Computed values

Q: What does r²SCAN give for Hf4NbC4N (Cm)?
A: The mean atomic volume is 12 A^3/atom.

Q: What does r²SCAN give for ZnHfSiO4F2 (Pna21)?
A: The mean atomic volume is 12 A^3/atom.

Q: What does r²SCAN+rVV10 give for Cs2AgSbTe4 (Fddd)?
A: The mean atomic volume is 43 A^3/atom.

Task: estimate the r²SCAN+rVV10 result for LiScTe2 (R-3m).
Answer: mean atomic volume 26 A^3/atom

Q: What does r²SCAN give for YNb3O6 (R-3c)?
A: The mean atomic volume is 13 A^3/atom.

Task: estimate the r²SCAN result for Zr3SbO8 (P1).
Answer: mean atomic volume 13 A^3/atom

Q: What does r²SCAN give for Nb4IrB4 (Immm)?
A: The mean atomic volume is 12 A^3/atom.

Q: What does r²SCAN give for Gd3GaO6 (Cmc2_1)?
A: The mean atomic volume is 14 A^3/atom.
Experimentally, it has a volume of 13.90 Å³/atom (293 K, diffraction).

Q: What does r²SCAN give for Sr7Ru12O36(O2)2 (P1)?
A: The mean atomic volume is 14 A^3/atom.

Q: What does r²SCAN give for Pd3TeO6 (Ia-3)?
A: The mean atomic volume is 12 A^3/atom.

Q: What does HSE give for RaGeSi5N8 (Pmn21)?
A: The mean atomic volume is 12 A^3/atom.

Task: estimate the r²SCAN result for YNi6Si6 (P4/nbm).
Answer: mean atomic volume 13 A^3/atom

Task: estimate the r²SCAN result for Ti4GaGe3Sb3Te (P-4m2).
Answer: mean atomic volume 20 A^3/atom

Task: estimate the r²SCAN result for MgTa2N4 (Cmcm).
Answer: mean atomic volume 11 A^3/atom

Task: estimate the r²SCAN result for Ba3O2(O2) (I4mm).
Answer: mean atomic volume 20 A^3/atom

Q: What does r²SCAN give for ZrNi4Zn (F-43m)?
A: The mean atomic volume is 13 A^3/atom.